Computed values

| Crystal | Symmetry | System | Theory | Calculated energy gap [eV] | experiment |
|---|---|---|---|---|---|
| AsIn4N2P | Pmm2 | at 1.5 GPa | DFT-HSE06 | 0.00 | - |
| 2H-tantalum ditelluride | P6_3/mmc | - | DFT-PBEsol | 0.00 | TaTe2 (C2/m): band gap 0 eV (metallic, no gap) |
| CrIr2Ge | Fm-3m | - | DFT-HSE06 | 0.00 | - |
| silver tetracyanoborate | P-43m | at 6 GPa | B1WC | 5.67 | - |
| Ba2Cs2STe2 | C2/m | - | DFT-HSE06 | 2.83 | - |
| tricalcium tungstate | Fm-3m | - | HSE06@PBE | 4.60 | Ca3WO6 (P21/c): band gap 3.6 eV (powder, diffuse reflectance) |
| Ba2IrNiZn6 | R-3m | - | BEEF-vdW | 0.00 | - |
| CdGeK2SSe3 | Cmc2_1 | - | DFT-HSE06 | 3.00 | - |